Within PBEsol, TlAlK$_{2}$I$_{6}$ (#146) is found to have a m$_{e}$* of 0.49 m_e.

gupeiite (Fe$_{3}$Si) (-3.6% uniaxial strain along [110]) was studied in rMS-RPBEl, where its electronic density of states near the Fermi level (within about 0.2 eV) equals 0.752 states/eV per atom, its mean Fermi speed equals 2.852 10⁵ m/s, its electron spin polarization in an energy window around E$_{F}$ equals -17.07 %, its maximum site-projected spin moment equals 2.513 μ_B, its E(ε) − E(0) equals 11.85 meV/atom and its uniaxial stress σ (positive in tension) equals -8.107 GPa. Experiment gives unstrained Fe3Si (Fm-3m) an ordered moment of 2.4 μB (for Fe).